According to PW91, Fe6 Ga4 Li1 in R3̄m (-4.5% (0001) biaxial strain, out-of-plane dimension fixed) has a density of states N(E) averaged over approximately EF ± 0.4 eV of 0.559 states/eV per atom, a spin polarization P close to the Fermi level of -16.51 % and a max. atomic spin moment ms of 1.863 μB.
At the WC level, C1 Ta2 in P3̄1m shows a density of states N(E) averaged over approximately EF ± 0.2 eV of 0.370 states/eV per atom.
According to GGA-PBEsol, Cl1 Fe1 O3 Sr2 in P4/nmm (uniaxial strain ∥ [110]: +3%, transverse dimensions constant) has a magnetic moment per atom of 0.62 μB/atom.
According to DFT-LDA, Hf1 N3 V1 W1 in P3m1 (P = 4.5 GPa) (remark: doubtful: the cell's symmetry or starting geometry may have kept it from a lower structure) has a density of states N(E) averaged over approximately EF ± 0.2 eV of 0.529 states/eV per atom.
According to DFT-LDA, Ba1 Hf2 O6 Sr1 in P4₂/mcm (remark: doubtful: it includes the strain energy of another functional's geometry) has a total energy with respect to the I4̄2m-ordered phase of -1.865 meV atom⁻¹.
At the GGA-PBEsol level, Al1 Ga1 In1 N3 in Cm shows a hole effective mass mh* harmonically averaged over directions of 0.435 m₀.
According to GGA-PBE, Al1 Ta1 in P4/mmm has a mass per unit volume of 10.26 g/cm^3, a mean NN distance of 2.829 Å, a cell parameter a of 2.829 Å, a length of lattice vector c of 4.204 Å and a mean bond length between the Ta site and its 12 nearest neighbours of 2.877 Å.
At the PBE+U level, cubic PbTiO₃ (Pmmm prior to relaxation) shows a theoretical minimum direct band gap of 2.070 eV.
According to r2SCAN+D3(BJ), Se in Pm3̄m ((001) biaxial strain, ε = +1.2%) has a mean atomic volume of 22.2 Å³/atom. In the lab, unstrained Se (P21/c) shows a volume of 29.81 Å³/atom (299 K, diffraction).
According to PET-OMat-S (machine-learned potential), Si2 Ti1 Zr1 in Pmmm (remark: without LO-TO splitting) has a top zone-centre optical mode of 372 1/cm.
According to GGA-PBE, C1 Hf1 N4 Zr4 in R3m (+3% (0001) biaxial strain, out-of-plane dimension fixed) has a density of states N(E) averaged over approximately EF ± 0.2 eV of 0.325 states/eV per atom, an elastic strain energy of 36.85 meV atom⁻¹ and a ⟨σ∥⟩ (tension positive) of 15.26 GPa.
At the PBE+U level, Gd3 Ni6 Pb2 in Im3̄m shows a heat of formation of -0.25 eV atom⁻¹.
According to revPBE, NbRu in Cmmm (remark: doubtful: it includes the strain energy of another functional's geometry) has an energy difference ΔE with respect to the P4/mmm phase of 121.8 meV atom⁻¹.
At the r²SCAN level, In4PAs2Sb in Pm (remark: doubtful: it includes the strain energy of another functional's geometry) shows a heat of formation of -0.32 eV atom⁻¹.
At the GGA-PBE level, O4 W1 Zr1 in Pc shows a mean atomic volume of 11.3 Å³/atom.
According to GGA-PBEsol, Se3 Ta1 Te1 Zr1 in P3m1 (lattice fixed to that of TaMoSe₃Te) has a density of states N(E) averaged over approximately EF ± 0.2 eV of 0.741 states/eV per atom.
At the MACE-MPA-0 (machine-learned potential) level, Ga6 W1 Zr1 in C2/m shows a mean atomic volume of 16.1 Å³/atom.
At the r²SCAN level, ZnAl2Se4 in Fd-3m shows a theoretical band gap of 1.98 eV. Measurements on ZnAl2Se4 (I-4) find a band gap of 3.52 eV (13 K, optical energy gap).
According to PET-MAD-S 1.6 (machine-learned potential), O5 Ta2 in Pmmn has a mean atomic volume of 13.8 Å³/atom. As measured, O5 Ta2 (Pmmm) has a volume of 12.73 Å³/atom (diffraction).
At the GGA-PBE level, Br1 Cd1 I1 in P4/nmm (lattice fixed to that of PbIBr) (remark: doubtful) shows a density of states N(E) averaged over approximately EF ± 0.2 eV of 0.173 states/eV per atom.
At the rVV10 level, Na1 Nb1 S2 in P6₃/mmc ((0001) biaxial strain, ε = -2.25%) shows a mean atomic volume of 17.7 Å³/atom. Measurements on unstrained Na1 Nb1 S2 (P63/mmc) find a volume of 17.81 Å³/atom (diffraction).
According to PBE+U, Gd2 Rb1 Si4 in Ima2 has a cell parameter a of 9.722 Å, a lattice parameter b of 18.17 Å and a length of lattice vector c of 8.074 Å.
At the vdW-DF2 level, Ge4 S1 Se3 in Pm (remark: doubtful) shows a hole effective mass mh* harmonically averaged over directions of 0.785 m₀.
At the PET-OMat-S+D3(BJ) (machine-learned potential) level, Hf1 O8 Sn3 in C2/m shows a mean atomic volume of 12.5 Å³/atom.
According to DFT-LDA, Cs6OCl4 in R-3c has a theoretical band gap of 2.35 eV.
At the GGA-PBE level, HfZrN2 in P4/mmm shows a density of states N(E) averaged over approximately EF ± 0.2 eV of 0.308 states/eV per atom, a Fermi velocity averaged over the Fermi surface of 10.15 10⁵ m/s, a G_VRH of 154.1 GPa, an E_VRH of 386.5 GPa, a C11 of 459.7 GPa and a C12 of 218.5 GPa.
At the PET-OMAD-S (machine-learned potential) level, HfZrO4 in P21 shows a mean atomic volume of 11.5 Å³/atom.
According to r²SCAN, a nanosheet of Hf1 Se4 Ti1 has a mean in-plane stiffness (2D Young's modulus) of 70.42 N/m.
At the PBE+D3(BJ) level, InPS2Te2 in C2 (remark: doubtful) shows a lattice parameter b of 9.525 Å.
According to HSE06@PBE, Al1 Ga2 In1 O6 in R3 has a theoretical minimum direct band gap of 4.389 eV.
According to PBE+D3(BJ), S2 Se8 Sn4 Ti1 in P3̄m1 (P = 6 GPa) has a mean atomic volume of 21.3 Å³/atom.
According to DFT-LDA, Li2 O6 Sb1 Ta1 in R3 has a heat of formation of -2.56 eV atom⁻¹.